Simulation summary

According to r2SCAN meta-GGA, orthorhombic V3GeN (Cmcm, No. 63) (5 GPa) has a near-Fermi-level density of states (DOS, window half-width ≈ 0.2 eV) of 0.677 states/eV per atom.
According to MS2, NbAg (P4/nmm) (-0.5% biaxial strain in the (001) plane) has a near-Fermi-level density of states (DOS, window half-width ≈ 0.2 eV) of 0.777 states/eV per atom and a mean Fermi speed of 4.101 10⁵ m/s.
At the AM05 level, trigonal NbSiCSn (P3m1, No. 156) shows a near-Fermi-level density of states (DOS, window half-width ≈ 0.2 eV) of 0.839 states/eV per atom.
According to DFT (PBEsol), Ag (Fm-3m) has a near-Fermi-level density of states (DOS, window half-width ≈ 0.2 eV) of 0.263 states/eV per atom, a mean Fermi speed of 14.19 10⁵ m/s, a direction-averaged Drude plasma frequency of 9.225 eV, a direction-averaged ρλ of 8.323 10⁻¹⁶ Ω m² and an energy difference ΔE with respect to the P63/mmc phase of -0.32 meV per atom. As measured, it has a plasma energy of 9 eV.
At the r²SCAN+rVV10 level, trigonal VTa2NbN4 (P3m1, No. 156) (4.5 GPa) shows a near-Fermi-level density of states (DOS, window half-width ≈ 0.2 eV) of 0.300 states/eV per atom.
According to r²SCAN+D3(BJ)-ATM, tetragonal IrO2 (P42/mnm, No. 136) has a near-Fermi-level density of states (DOS, window half-width ≈ 0.2 eV) of 0.469 states/eV per atom, an isotropic shear modulus μ (Hill approximation) of 107.5 GPa, a VRH-averaged elastic modulus E of 288.5 GPa, a C11 of 341.1 GPa, a C12 of 285.8 GPa and a C13 of 215.1 GPa.
At the PBE+D3(BJ) level, tetragonal CdHgO2 (P4/mmm, No. 123) (+2.4% biaxial strain in (001), no Poisson relaxation) shows a near-Fermi-level density of states (DOS, window half-width ≈ 0.2 eV) of 0.165 states/eV per atom and a mean Fermi speed of 3.558 10⁵ m/s.
At the DFT (PBE) level, tetragonal Ba2TiTaO6 (P4/mmm, No. 123) (+2% (001) biaxial strain) shows a near-Fermi-level density of states (DOS, window half-width ≈ 0.2 eV) of 0.248 states/eV per atom, a total energy per atom referenced to zero strain of 10.48 meV per atom and a ⟨σ∥⟩ (tension positive) of 6.283 GPa.
According to DFT (PBE), orthorhombic Ta3NbC4 (Cmmm, No. 65) has a near-Fermi-level density of states (DOS, window half-width ≈ 0.2 eV) of 0.332 states/eV per atom.
At the DFT (PBE) level, monoclinic CoNiGeSi (P21/m, No. 11) (+2.25% strain applied along the [001] axis) shows a near-Fermi-level density of states (DOS, window half-width ≈ 0.2 eV) of 0.421 states/eV per atom.
At the LAK level, rock-salt PrP shows a near-Fermi-level density of states (DOS, window half-width ≈ 0.2 eV) of 2.984 states/eV per atom, a mean Fermi speed of 0.536 10⁵ m/s, a spin polarisation near the Fermi level of 98.58 % and a max. atomic spin moment ms of 1.905 μ_B.
At the DFT (PBEsol) level, Ni shows a near-Fermi-level density of states (DOS, window half-width ≈ 0.2 eV) of 1.618 states/eV per atom, a mean Fermi speed of 2.964 10⁵ m/s, a spin polarisation near the Fermi level of -79.58 %, an isotropic shear modulus μ (Hill approximation) of 111.7 GPa, a VRH-averaged elastic modulus E of 288.7 GPa and a C11 of 325.3 GPa. Experimentally, it has a shear modulus of 77 GPa (approximate), a Young's modulus of 207 GPa (bulk) and a C11 of 247 GPa (cubic, single crystal, 298 K).
According to DFT (PBEsol), orthorhombic Zr2MoRu3Si3 (Amm2, No. 38) (+1% strain applied along the [100] axis) has a near-Fermi-level density of states (DOS, window half-width ≈ 0.2 eV) of 0.575 states/eV per atom, a total energy per atom referenced to zero strain of 0.675 meV per atom and a uniaxial stress σ (positive in tension) of 1.363 GPa.
According to PBE+D3, CsCl-type CaHg (Pm-3m) has a near-Fermi-level density of states (DOS, window half-width ≈ 0.2 eV) of 0.566 states/eV per atom, a mean Fermi speed of 7.842 10⁵ m/s, an isotropic shear modulus μ (Hill approximation) of 22.82 GPa, a VRH-averaged elastic modulus E of 57.31 GPa, a C11 of 61.24 GPa and a C12 of 28.05 GPa.
According to DFT (PBE), CuAu-type NiPt has a near-Fermi-level density of states (DOS, window half-width ≈ 0.2 eV) of 1.488 states/eV per atom, a mean Fermi speed of 3.287 10⁵ m/s, a spin polarisation near the Fermi level of -48.10 % and a max. atomic spin moment ms of 0.715 μ_B. Experimentally, Ni0.5Pt0.5 (alloy, Fm-3m) has an ordered moment of 0.28 μB (for Ni, magnetic diffuse neutron scattering).
At the DFT (PBE) level, orthorhombic ZnAuCu (Imma, No. 74) shows a near-Fermi-level density of states (DOS, window half-width ≈ 0.2 eV) of 0.326 states/eV per atom.
According to DFT-LDA, rhombohedral SiSn (R-3m, No. 166) has a near-Fermi-level density of states (DOS, window half-width ≈ 0.2 eV) of 0.237 states/eV per atom.
According to rVV10, trigonal Ge2Ga2Te5 (P-3m1, No. 164) (using the Ge2Sc2Te5 cell parameters) has a near-Fermi-level density of states (DOS, window half-width ≈ 0.2 eV) of 0.442 states/eV per atom.
At the DFT (PBEsol) level, rhombohedral CoFe (R-3m, No. 166) (remark: doubtful) shows a near-Fermi-level density of states (DOS, window half-width ≈ 0.2 eV) of 1.340 states/eV per atom and a spin polarisation near the Fermi level of -22.06 %.
According to revTPSS, InSn (C2/m) has a near-Fermi-level density of states (DOS, window half-width ≈ 0.2 eV) of 0.471 states/eV per atom and a mean Fermi speed of 13.35 10⁵ m/s.
At the DFT (PBEsol) level, Na6ZnGe2 (C2/m) shows a near-Fermi-level density of states (DOS, window half-width ≈ 0.2 eV) of 0.097 states/eV per atom.
According to TPSS, trigonal AlVC2 (P3m1, No. 156) (+2% (0001) biaxial strain) has a near-Fermi-level density of states (DOS, window half-width ≈ 0.2 eV) of 0.238 states/eV per atom.
According to DFT (PBEsol), orthorhombic Tl2OsCl3Br3 (Fmm2, No. 42) (+3.6% biaxial strain in (001), no Poisson relaxation) has a near-Fermi-level density of states (DOS, window half-width ≈ 0.2 eV) of 0.529 states/eV per atom, a spin polarisation near the Fermi level of -98.28 %, a max. atomic spin moment ms of 1.266 μ_B, a total energy per atom referenced to zero strain of 7.299 meV per atom and a ⟨σ∥⟩ (tension positive) of 1.240 GPa.
At the r2SCAN meta-GGA level, trigonal CuHgO2 (P3m1, No. 156) shows a near-Fermi-level density of states (DOS, window half-width ≈ 0.2 eV) of 0.775 states/eV per atom and a mean Fermi speed of 1.945 10⁵ m/s.